With LDA, we obtain for zinc-blende ZnS (F-43m) (+2.25% shear strain between [001] and [110]) a strain energy of 1.524 meV atom⁻¹ and a shear component of the stress tensor of 1.160 GPa. With LDA, we obtain for W (Im-3m) a volume of 15.4 Å³/atom. Experimentally, W (Im-3m) has a volume of 15.85 Å³/atom (diffraction). With PBEsol, we obtain for wulfenite (MoO4Pb) (No. 88) a directional harmonic mean hole mass ⟨1/m_h*⟩⁻¹ of 1.313 m_e, a VRH shear modulus G of 26.55 GPa, an E_Hill of 71.22 GPa, an elastic stiffness constant C11 of 114.0 GPa and an elastic stiffness constant C12 of 69.99 GPa. In the lab, it shows a shear modulus of 25 GPa (wulfenite, single crystal, 298 K, isotropic average), a Young's modulus of 66 GPa, a C11 of 109.2 GPa (experiment of Coquin 1971) and a C12 of 68 GPa (ultrasound velocities). Calculations on B3 BeS (at 3 GPa) with PBE+D4 yield a m_e* of 0.36 m_e. With PET-OMAD-S (machine-learned potential), we obtain for CdMgTe2 (No. 160) a volume of 33.8 Å³/atom. Calculations on CaF2-type NiSi2 (at 2 GPa) with PBE (remark: without LO-TO splitting) yield a highest optical phonon frequency at Γ of 325 cm-1. Calculations on c-AsB (-1.5% biaxial strain in the (001) plane) with PBE+D4 yield a volume of 13.2 Å³/atom. In experiments on unstrained AsB (F-43m), the volume is 13.63 Å³/atom (diffraction). Calculations on Ru (Fm-3m) with PET-OMAD-S (machine-learned potential) yield a Poisson's ratio (Hill) of 0.241, a speed of sound (longitudinal, polycrystalline) of 6.913 km s⁻¹, a polycrystalline shear wave velocity of 4.038 km s⁻¹ and a θ_D from elastic constants of 561.8 K. In experiments on Ru (P63/mmc), the longitudinal speed of sound is 6530 m/s. In experiments on Ru (hcp, P63/mmc), the Poisson's ratio is 0.25 and the transverse speed of sound is 3740 m/s, or 3.74 km/s. In experiments on Ru (hexagonal, P63/mmc), the Debye temperature is 600 K (approximate). Calculations on half-Heusler GeNiTi with GW (G0W0@PBE) yield a computed band gap of 0.97 eV. With PBEsol, we obtain for rock-salt HfC (Fm-3m) an ω_max(Γ) of the simulation cell of 585.2 cm-1, a Poisson's ratio (Hill) of 0.202, a speed of sound (longitudinal, polycrystalline) of 6.269 km s⁻¹, a polycrystalline shear wave velocity of 3.830 km s⁻¹ and a θ_D from elastic constants of 546.9 K. When it is measured, the Poisson's ratio is 0.18 (298 K) and the Debye temperature is 552 K (NaCl type, from elastic constants). With PBEsol, we obtain for monteponite (CdO) a speed of sound (longitudinal, polycrystalline) of 5.063 km s⁻¹, a polycrystalline shear wave velocity of 2.426 km s⁻¹ and a θ_D from elastic constants of 345.4 K. In experiments on it, the Debye temperature is 255 K (NaCl structure, diffraction, divalent-ion scattering factors, X-ray Debye-Waller factors). Calculations on B2 RuAl (Pm-3m) (at 12 GPa) with PBEsol (remark: without LO-TO splitting) yield a highest optical phonon frequency at Γ of 354 cm-1. Calculations on C49 Si2Zr with vdW-DF-cx yield a DOS near E_F (about ±0.2 eV) of 0.236 states/eV per atom. Calculations on Au5Sn (R32) with MACE-MPA-0 (machine-learned potential) yield a volume of 19.0 Å³/atom. In experiments on Au5Sn (R32), the volume is 17.88 Å³/atom (diffraction). Calculations on rutile-type IrO2 with LDA yield an E_f of -1.27 eV/atom. As measured, it has a formation enthalpy of -240.16 kJ/mol (298 K). With HSE06, we obtain for MgTe2Zn (No. 115) a computed direct gap E_g,dir of 2.501 eV.